Computed values

With DFT-HSE06, we obtain for Ru₂Pt₃ [R3̄m] an average volume per atom of 14.4 Å³ per atom. Calculations on MgMnCo₂ [P4/mmm] ((001) plane strained biaxially by -0.75%) with PET-OMat-S (machine-learned potential) yield an average volume per atom of 12.5 Å³ per atom. Calculations on GeTe₂ (germanium ditelluride) [P2₁/c] (at a pressure of 6 GPa) with rVV10 yield an electronic DOS in a window of about ±0.4 eV centered on the Fermi energy of 0.364 states/eV per atom. Calculations on Fr2KInH2F4 [I4/mmm] with DFT-HSE06 yield an average volume per atom of 20.7 Å³ per atom. With DFT-HSE06, we obtain for InAl₄Sb₅ [I4̄m2] ((001) in-plane biaxial strain of -2.4%, no out-of-plane cell relaxation) a calculated smallest direct gap of 1.676 eV. Calculations on PbCdSTe [R3m] with GW (G0W0 from r²SCAN) yield a calculated bandgap energy of 1.52 eV. Calculations on zircon-type calcium chromate(VI) (at a pressure of 2.5 GPa) with DFT-PBEsol yield an average volume per atom of 13.1 Å³ per atom. When CaCrO4 (I41/amd) at ambient pressure is measured, the volume is 13.89 Å³/atom (diffraction). Calculations on zinc-blende BeS [F-43m] (+3% biaxial strain in the (001) plane, other dimensions held) with DD-r²SCANH yield a calculated smallest direct gap of 7.098 eV. Calculations on CuBO2 [I-42d] with DFT-r2SCAN yield an average volume per atom of 8.0 Å³ per atom. Calculations on Pb₂CdS₂Se [Cm] ((001) in-plane biaxial strain of +3%, no out-of-plane cell relaxation) with mBEEF yield a calculated smallest direct gap of 1.709 eV. With HSE12, we obtain for CsKMgSe₂ [I4̄m2] a calculated smallest direct gap of 2.851 eV and a median optical transition energy of 6.405 eV. Calculations on Sc3C2 [P-3m1] with DFT-HSE06 (remark: doubtful: it includes the strain energy of another functional's geometry) yield a formation energy of -0.61 eV per atom. Calculations on Sn₂GeSi [R3m] with DFT-PBEsol yield an average volume per atom of 27.7 Å³ per atom. Calculations on SrCaAg₂Ni₂Si₄ [C222] with DFT-r2SCAN yield an electronic DOS in a window of about ±0.2 eV centered on the Fermi energy of 0.491 states/eV per atom. Calculations on Ca₂AlBiO₆ [I4/m] (lattice parameters set to Sr₂AlBiO₆ values) with r²SCAN+D3(BJ) yield a calculated smallest direct gap of 1.547 eV. Calculations on LiBeP [P-6m2] with DFT-PBEsol (remark: without LO-TO splitting) yield a highest optical phonon frequency at Γ of 648 cm⁻¹.